Cu<sub>2</sub>FeSiTe<sub>4</sub> in Fmm2 by SevenNet-0 (machine-learned potential) -> G<sub>H</sub> 10.65 GPa, isotropic Young's modulus in the Voigt–Reuss–Hill (VRH) scheme 29.82 GPa, Poisson's ratio ν<sub>H</sub> in the Hill approximation 0.399, longitudinal acoustic velocity (polycrystalline average) 3.376 km s⁻¹, transverse wave speed c<sub>T</sub> in a polycrystalline solid 1.383 km s⁻¹, elastic Debye temperature θ<sub>D</sub> 155.6 K
HfMo<sub>5</sub>N<sub>6</sub> in P-6m2 by DFT-PBEsol -> DOS within ~0.4 eV of E<sub>F</sub> 0.624 states/eV per atom
Hf<sub>3</sub>ZrO<sub>8</sub> in P1 by GLLB-SC -> calculated VBM–CBM gap 7.26 eV
NbCoNi<sub>2</sub>Al<sub>2</sub> in Amm2 by AM05 -> DOS within ~0.2 eV of E<sub>F</sub> 0.580 states/eV per atom
palladium thiophosphate (Pd<sub>3</sub>P<sub>2</sub>S<sub>8</sub>) in P-3m1, ε<sub>biax</sub> = -1% in the (0001) plane by rev-vdW-DF2 -> orientationally averaged effective hole mass (harmonic average) 1.137 m₀
CoFeNi in P3m1 by optB88-vdW -> DOS within ~0.2 eV of E<sub>F</sub> 1.239 states/eV per atom, average electron speed at the Fermi level 2.436 10⁵ m/s, spin polarization around the Fermi energy -64.15 %, largest local magnetic moment (spin contribution) 2.452 μB
KCaCO<sub>3</sub>F in P-6m2 by WC -> volume per atom 14.1 Å³/atom; vs experiment: volume = 14.32 Å³/atom (293 K, diffraction)
Al<sub>5</sub>P<sub>2</sub>As<sub>2</sub>Sb in I-4m2 by HSE06+D3(BJ) -> calculated lowest direct bandgap 1.784 eV